{"formula": "VMo2TaS8", "sg": "Imm2", "xc": "mTASK", "density of states within about 0.4 eV of the Fermi level [states/eV per atom]": 0.081, "spin polarisation near the Fermi level [%]": -27.83, "largest spin moment on one atom [μB]": 1.697}
{"formula": "MgZn2S3", "sg": "I-4m2", "case": "As_S (next to 4 Zn), doped with 6.67% arsenic", "xc": "GGA-PBEsol", "net spin moment of the cell [μB]": 0.970, "largest spin moment on one atom [μB]": 0.267}
{"formula": "MgCu2GeTe4", "sg": "I-42m", "xc": "DFT-LDA", "calculated widest gap near the Fermi level [eV]": 0.334, "calculated gap between filled and empty levels [eV]": 0.000}
{"formula": "Fe5Co4", "sg": "I4/mmm", "case": "(110) face, d_slab = 17.8 Å", "xc": "r²SCAN", "surface energy [J/m2]": 2.61}
{"formula": "Rh3NiB2", "sg": "C2/m", "case": "(100) face, d_slab = 5.5 Å", "xc": "r2SCAN+rVV10", "work function [eV]": 4.75}
{"formula": "WRuGe2", "sg": "Fm-3m", "xc": "r2SCAN+D3(BJ)-ATM", "formation energy [eV/atom]": 0.24}
{"formula": "TiNb2C2", "sg": "C2/c", "case": "P_C, substitution level 1/12", "xc": "r2SCAN+SOC", "density of states within about 0.4 eV of the Fermi level [states/eV per atom]": 0.511}
{"formula": "MgLaSn", "sg": "I4/mmm", "xc": "PET-OMat-S (machine-learned potential)", "remark": "without LO-TO splitting", "highest zone-center phonon [cm-1]": 209}
{"formula": "Sc4InGa2N7", "sg": "I4mm", "case": "O substituting for N (site 5 of 7), 7.14% O", "xc": "r²SCAN", "lattice constant a [Å]": 3.168, "lattice constant c [Å]": 31.31, "mean distance from the doped site to its 6 nearest neighbours [Å]": 2.318, "change in volume per atom [%]": 0.488}
{"formula": "Zr4Ta2NbVGe4", "sg": "C2/m", "xc": "GGA-PBEsol", "calculated band gap [eV]": 0.00}
{"formula": "Fe4Pt3Pd2", "sg": "C2/m", "xc": "GGA-PBEsol", "bulk modulus [GPa]": 219}
{"formula": "Cd2Zn3S2Se3", "sg": "Imm2", "case": "In_Zn (next to 2 S and 2 Se), substitution level 1/9", "xc": "r²SCAN", "remark": "doubtful: the moment doesn't fit the electron count, so bands are partly filled on this k-mesh", "net spin moment of the cell [μB]": 0.875, "largest spin moment on one atom [μB]": 0.212}
{"formula": "PtBi2Se", "sg": "R-3m", "case": "(11-20) face, d_slab = 7.9 Å", "xc": "HISS", "work function [eV]": 4.44}
{"formula": "NaMoO2", "sg": "P-1", "case": "V_O⁰ (site 4 of 4), supercell size: 32 atoms, reference: pure elements", "xc": "r2SCAN+D3(BJ)", "formation energy [eV]": 5.69}
{"formula": "Y3Ta6ON11", "sg": "Cm", "case": "pair in the far arrangement", "xc": "r²SCAN", "density of states within about 0.4 eV of the Fermi level [states/eV per atom]": 0.211}
{"formula": "Ta4VMo", "sg": "P4/mmm", "case": "(101) surface, 12.1 Å film", "xc": "r2SCAN+SOC", "density of states within about 0.2 eV of the Fermi level [states/eV per atom]": 1.083}
{"formula": "Ni3AsS", "sg": "Pmc21", "case": "(110) surface, 9.5 Å film", "xc": "r²SCAN", "surface energy [J/m2]": 0.97}
{"formula": "scheelite-type CaMoO4", "sg": "I41/a", "case": "Ba substituting for Ca, 1 in 8", "xc": "GGA-PBEsol", "calculated widest gap near the Fermi level [eV]": 3.433, "calculated gap between filled and empty levels [eV]": 3.433, "lab value": "undoped CaMoO4 (tetragonal scheelite, I41/a): band gap = 4.5 eV (single crystal, optical absorption)"}
{"formula": "orthorhombic La2CuO4", "case": "Co_Cu, substitution level 1/4", "xc": "GGA-PBEsol", "density of states within about 0.4 eV of the Fermi level [states/eV per atom]": 0.219, "spin polarisation near the Fermi level [%]": -31.80, "net spin moment of the cell [μB]": 1.717, "largest spin moment on one atom [μB]": 1.691}
{"formula": "Cd3Tl2Sb3", "sg": "P-1", "case": "Al substituting for Cd (3-fold site), 1 in 12", "xc": "WC", "remark": "doubtful: it includes the strain energy of another functional's geometry", "substitution energy [eV]": 0.22}
{"formula": "Pd3AgTe", "sg": "P2_1/m", "case": "(010) face, d_slab = 7.1 Å", "xc": "HSE", "calculated band gap [eV]": 0.00}
{"formula": "PdIrTe3", "sg": "Cmc2_1", "case": "(110) face, d_slab = 8.0 Å", "xc": "r²SCAN", "surface energy [J/m2]": 0.66}
{"formula": "Ti3Sn5O16", "sg": "C2", "xc": "DSH", "calculated band gap [eV]": 5.46}
{"formula": "CsRb2Ag3Bi2", "sg": "R-3m", "xc": "PBEsol+D3(BJ)", "remark": "doubtful: it includes the strain energy of another functional's geometry", "formation energy [eV/atom]": -0.17}